{"formula": "KNbO₃ (potassium niobate)", "sg": "P4mm, tetragonal", "case": "-3% uniaxial strain along [001]", "xc": "DFT (LDA)", "remark": "doubtful", "lowest ω_opt(Γ) (< 0 if imaginary) [cm⁻¹]": -192.2}
{"formula": "33R-silicon carbide", "sg": "R3m, rhombohedral", "case": "+1.5% biaxial strain in the (0001) plane", "observed": "unstrained SiC (3-layer polytype, F-43m): highest zone-centre phonon 795 cm⁻¹ (Raman)", "xc": "DFT-r2SCAN", "remark": "without LO-TO splitting", "maximum zone-center phonon frequency (no LO-TO splitting) [cm⁻¹]": 953}
{"formula": "Sr₄Br₃ClI₄", "sg": "P1, triclinic", "xc": "DFT (LDA)", "remark": "doubtful: it includes the strain energy of another functional's geometry", "alloy formation enthalpy from the C2/m parent compounds SrBrI and SrClI [meV atom⁻¹]": 11.72}
{"formula": "Ga₂Ni₂ScLa", "sg": "P3̄m1, trigonal", "xc": "MACE-MPA-0 (machine-learned potential)", "lowest ω_opt(Γ) (< 0 if imaginary) [cm⁻¹]": 64.02}
{"formula": "ordered Hg₀.₂₅Zn₀.₇₅Te", "sg": "P3m1, trigonal", "xc": "DFT (LDA)", "formation energy from the elements [eV/atom]": -0.33}
{"formula": "HfSnS₂Se₂", "sg": "P3m1, trigonal", "xc": "r2SCAN+rVV10", "atomic volume [Å³/atom]": 24.4}
{"formula": "Tl2LiAgThO4", "sg": "Cm", "xc": "DFT-HSE06", "lowest ω_opt(Γ) (< 0 if imaginary) [cm⁻¹]": 41.52}
{"formula": "Zn₂Pd₂Ca", "sg": "I4/mmm, tetragonal", "xc": "DFT-r2SCAN", "calculated band gap Eg [eV]": 0.00}
{"formula": "AlGa₂InSb₄", "sg": "P4̄2m, tetragonal", "case": "+2% biaxial strain in the (001) plane, other dimensions held", "xc": "DFT-PBEsol", "lowest ω_opt(Γ) (< 0 if imaginary) [cm⁻¹]": 46.29}
{"formula": "RbMgBi", "sg": "P4/nmm", "case": "-2.25% biaxial strain in the (110) plane, other dimensions held", "xc": "B1WC", "lowest ω_opt(Γ) (< 0 if imaginary) [cm⁻¹]": 52.94}
{"formula": "ZnHg₃SeTe₃", "sg": "Cm, monoclinic", "xc": "HSEsol", "calculated direct band gap [eV]": 0.159}
{"formula": "In₂Ru₂LaB", "sg": "P4/mmm, tetragonal", "xc": "BEEF-vdW", "electronic density of states near the Fermi level (within about 0.2 eV) [states/eV per atom]": 0.386}
{"formula": "Ge5Si3", "sg": "Pm", "case": "+3.6% biaxial strain in the (001) plane, other dimensions held", "xc": "DFT-r2SCAN", "lowest ω_opt(Γ) (< 0 if imaginary) [cm⁻¹]": 73.21}
{"formula": "InScSb₂Se₆", "sg": "R3m, rhombohedral", "xc": "BEEF-vdW", "electron effective mass m* [m₀]": 0.63}
{"formula": "Ga₂In₂P₃Sb", "sg": "Amm2, orthorhombic", "xc": "PBEsol+D3(BJ)", "formation energy from the elements [eV/atom]": -0.13}
{"formula": "NiCoPdPt", "sg": "Imma, orthorhombic", "xc": "PET-OMat-S (machine-learned potential)", "Debye temperature derived from elastic moduli [K]": 360.8}